When BaIn₃Bi (I4mm) is calculated with DFT (r2SCAN) (remark: without LO-TO splitting), the top zone-centre optical mode is 137 cm^-1.
When Ba2PI (R-3m) is calculated with r2SCAN+SOC (remark: doubtful: it includes the strain energy of another functional's geometry), the formation energy from the elements is -1.77 eV per atom.
When SrCu2SiS4 (I-42m) is calculated with DFT (r2SCAN), the calculated electronic band gap is 1.72 eV. As measured, SrCu2SiS4 (P3121) has a band gap of 3.04 eV (powder, 295 K, diffuse reflectance).
We ran DFT-PBEsol on zinc replacing nickel in NiAl₃ (Pmmm) (1 in every 8 substituted) (remark: doubtful) and found that its substitutional energy is 1.15 eV.